At the HISS level, Pb2Zn3STe4 (R3m) shows an average volume per atom of 32.4 A^3/atom.
According to PET-OMat-S (machine-learned potential), HfAlC2 (P4/mmm) has an average volume per atom of 11.5 A^3/atom.
At the LDA level, SrCl2 (Pnma) shows an average volume per atom of 27.4 A^3/atom. Experiment gives SrCl2 (Fm-3m) a volume of 28.23 Å³/atom (diffraction).
According to HSE06+D3, O3-NiO2 has an average volume per atom of 10.1 A^3/atom.
According to MACE-MPA-0 (machine-learned potential), K2BeO2 (I4/mmm) has an average volume per atom of 18.6 A^3/atom.
At the PBEsol level, CaOsPtSi2 (I-4m2) shows an average volume per atom of 16.7 A^3/atom.
At the BEEF-vdW level, ordered HgSe0.75Te0.25 (Amm2) shows an average volume per atom of 33.5 A^3/atom.
According to SevenNet-0 (machine-learned potential), Fe4Ir (I4/m) (uniaxially strained by +2% along [110]) has an average volume per atom of 12.0 A^3/atom.
According to HISS, TiVRhGa (F-43m) has an average volume per atom of 14.2 A^3/atom.
According to rVV10, CrSiTe3 (R-3) has an average volume per atom of 28.4 A^3/atom.
According to MS1, Rb2BaSn2Te4 (C2/m) has an average volume per atom of 41.3 A^3/atom.
According to HSE06, CaNiAsN (P4/nmm) has an average volume per atom of 14.7 A^3/atom.